Q: What does PET-OMat-S (machine-learned potential) give for monoclinic Ca2C3 (C2/m)?
A: The formation energy from the elements is -0.22 eV atom⁻¹.

Q: What does r2SCAN give for monoclinic gadolinium niobate (P2/c)?
A: The volume is 12.6 Å3/atom.

Task: estimate the HSE06 result for cubic Co4ZrHf (F-43m).
Answer: volume 13.1 Å3/atom

Q: What does PBEsol give for tetragonal LaPbO2Br (I4mm)?
A: The calculated minimum direct band gap is 3.081 eV.

Task: estimate the PBEsol result for tetragonal In2Rh (I4/mcm) (remark: doubtful).
Answer: density of electronic states g(E) within roughly 0.2 eV on either side of the Fermi level 0.524 states/eV per atom

Q: What does optB88-vdW give for Rb2K2Na4Se3S (I4mm) (remark: doubtful: it includes the strain energy of another functional's geometry)?
A: The formation energy from the elements is -1.21 eV atom⁻¹.

Q: What does r2SCAN give for Fr2AgAu5S4 (P-1)?
A: The harmonic mean of the directional hole effective masses is 0.549 m₀, the VRH shear modulus G is 5.50 GPa, the E_Hill is 14.27 GPa, the highest zone-center phonon frequency of the computed cell is 338.8 cm-1, the VRH Poisson's ratio is 0.297 and the aggregate compressional wave velocity V_P is 1.599 km s⁻¹.

Q: What does rVV10 give for orthorhombic TeSe3O8 (Ama2) (-3% uniaxial strain along [010]) (remark: without LO-TO splitting)?
A: The maximum zone-center phonon frequency (no LO-TO splitting) is 835 cm-1.

Task: estimate the B3PW91 result for wurtzite cadmium selenide (-0.8% biaxial strain in the (11-20) plane).
Answer: calculated E_gap 1.66 eV
In experiments on unstrained CdSe (P63mc), the band gap is 1.7 eV (300 K).

Q: What does LDA give for cubic InCuZr (F-43m) (remark: without LO-TO splitting)?
A: The maximum zone-center phonon frequency (no LO-TO splitting) is 224 cm-1.

Q: What does PBEsol give for tetragonal GaAu3Sb2 (I4/mmm) (on the lattice of Au3InSb2)?
A: The density of electronic states g(E) within roughly 0.2 eV on either side of the Fermi level is 0.438 states/eV per atom.

Task: estimate the GAM result for K4InI5 (I4/m) (remark: doubtful: it includes the strain energy of another functional's geometry).
Answer: formation energy from the elements -1.34 eV atom⁻¹

Q: What does SCAN+rVV10 give for triclinic Zn2ScSbS5O (P1) (remark: doubtful)?
A: The harmonic mean of the directional hole effective masses is 1.083 m₀.

Task: estimate the PBEsol result for rhombohedral NiPdF6 (R-3).
Answer: maximum atom-resolved spin moment 1.547 μB

Q: What does PBEsol give for monoclinic TiGa3AlO8 (Cm) (at 10 GPa)?
A: The static k value is 31.5.

Task: estimate the vdW-DF result for monoclinic Pt2ZrHfS8 (C2/m) (remark: doubtful: it includes the strain energy of another functional's geometry).
Answer: energy relative to the composition-weighted average of HfPtS4 and ZrPtS4 in their P-3m1 forms 0.088 meV per atom

Q: What does r2SCAN+rVV10 give for Ti3S2Se3Te (P3m1)?
A: The density of electronic states g(E) within roughly 0.2 eV on either side of the Fermi level is 0.280 states/eV per atom, the VRH shear modulus G is 24.58 GPa, the E_Hill is 60.23 GPa, the second-order elastic constant C11 is 116.3 GPa, the second-order elastic constant C12 is 27.49 GPa and the second-order elastic constant C13 is 11.50 GPa.

Q: What does r2SCAN+D3(BJ)-ATM give for triclinic CuSc3O6 (P-1) (+3% biaxial strain in the (010) plane, other dimensions held) (remark: doubtful)?
A: The average high-frequency dielectric constant is 6.109 and the direction-averaged n(0) is 2.472.

Task: estimate the PBEsol result for hexagonal GaV4C2As (P-6m2).
Answer: bulk modulus K 201 GPa

Q: What does HSE06 give for hexagonal IrHfGe (P-6m2)?
A: The calculated E_gap is 0.00 eV.
In the lab, IrHfGe (Pnma) shows a band gap of 0 eV (a metal, no gap).

Task: estimate the MS-B86bl result for rhombohedral ZnHgSe2 (R3m).
Answer: calculated E_gap 0.00 eV

Task: estimate the HSE06+D3 result for CH4 (I-43m) (remark: doubtful: two programs disagree under rVV10).
Answer: frequency of the lowest Γ-point optical mode (negative values denote imaginary frequencies) 149.2 cm-1

Task: estimate the r2SCAN result for trigonal Al3InSc2N6 (P3m1) (remark: doubtful).
Answer: lattice thermal conductivity in the c direction at 300 K 6.760 W/(m K)

Q: What does OFR2 give for Au2AgSn (P4/mmm)?
A: The density of electronic states g(E) within roughly 0.2 eV on either side of the Fermi level is 0.277 states/eV per atom and the mean carrier speed at the Fermi energy is 10.12 10⁵ m/s.

Task: estimate the HSE06 result for rhombohedral Ge3In2S6 (R3m) (on the lattice of Ge3Bi2S6).
Answer: calculated E_gap 0.00 eV

Q: What does rVV10 give for trigonal MoHf3Se5Te3 (P3m1)?
A: The density of electronic states g(E) within roughly 0.4 eV on either side of the Fermi level is 0.431 states/eV per atom, the VRH shear modulus G is 22.16 GPa, the E_Hill is 54.76 GPa, the second-order elastic constant C11 is 92.54 GPa, the second-order elastic constant C12 is 20.50 GPa and the second-order elastic constant C13 is 14.25 GPa.

Task: estimate the LDA result for tetragonal CdKRbO2 (I4mm).
Answer: volume 21.0 Å3/atom

Task: estimate the PBEsol result for 2H-SiC (P63mc) (+0.8% biaxial strain in the (11-20) plane).
Answer: E(ε) − E(0) 2.262 meV per atom and mean in-plane stress σ_∥ (positive = tensile) 4.334 GPa

Q: What does EAM (force field) give for orthorhombic Cu2Pt3Pd3 (Immm)?
A: The bulk modulus K is 215 GPa.

Task: estimate the PBEsol result for monoclinic NbRb2CsSe3Te (Cm) (+1% uniaxial strain along [010]).
Answer: E(ε) − E(0) 0.162 meV per atom and uniaxial stress (tension positive) 0.134 GPa

Task: estimate the SevenNet-0 (machine-learned potential) result for hexagonal InZr4B2S (P-6m2).
Answer: second-order elastic constant C44 45.59 GPa, VRH Poisson's ratio 0.334, aggregate compressional wave velocity V_P 5.316 km s⁻¹, transverse sound velocity v_t of the polycrystalline aggregate 2.656 km s⁻¹ and θ_D from the mean sound velocity 339.0 K

Task: estimate the rVV10 result for rhombohedral magnesium scandium selenide (R-3m).
Answer: m_e* 1.91 m₀